First-principles data

As₂CuZr₂ (P6₃/mmc, No. 194) | DFT-r2SCAN | density of states within about 0.2 eV of the Fermi level 0.522 states/eV per atom | shear modulus (Hill average) 55.70 GPa | Young's modulus (Hill average) 146.5 GPa | elastic constant C11 212.5 GPa | elastic constant C12 107.8 GPa | elastic constant C13 104.0 GPa
FeNb₄Ta₃ (P4/mmm, No. 123), opposite spins on successive (100) layers | DFT-PBEsol (remark: doubtful: differences from other cells or methods may come from unequal k-meshes, smearings or other settings) | energy relative to the ferromagnetic start 48.47 meV per Fe atom
CdTa2O6 (C2/m) | v2-sregTM (remark: doubtful) | electron effective mass 0.96 m_e
AuO₂Sr (R3̄m, No. 166) | DFT-PBEsol | elastic constant C13 57.62 GPa | elastic constant C33 139.2 GPa | elastic constant C44 8.12 GPa | Poisson's ratio (Hill average) 0.392 | longitudinal speed of sound in a polycrystal 3.463 km/s | transverse speed of sound in a polycrystal 1.460 km/s
Ca₃FeRuSe₈ (R3m, No. 160) | DFT-r2SCAN | magnetic moment 0.29 μB/atom
O₉V₄ (Pnma, No. 62), uniaxial strain ε = +1% along [010] | DFT-r2SCAN | lattice constant a 17.42 Å | lattice constant b 3.657 Å | lattice constant c 9.451 Å | density 3.838 g/cm³ | mean distance to the nearest neighbour 1.740 Å | shortest distance from O to its first shell of neighbours 1.643 Å [experiment: O9V4 (Pnma): a = 17.926, b = 3.631, c = 9.396 Å (diffraction, on the paper's own axes); unstrained O9V4 (orthorhombic, Pnma): density = 3.77 g/cm³ (X-ray density)]
CuNbO₃ (P2₁/c, No. 14), (001)-plane biaxial strain: -1% | DFT-r2SCAN | lattice constant a 5.586 Å | lattice constant b 5.074 Å | lattice constant c 7.788 Å | density 6.178 g/cm³ | mean distance to the nearest neighbour 1.915 Å | shortest distance from O to its first shell of neighbours 1.872 Å
Al₅W (R32, No. 155), (101̄0)-plane biaxial strain: +1% | PET-OMAD-S (machine-learned potential) | volume 15.4 Å³/atom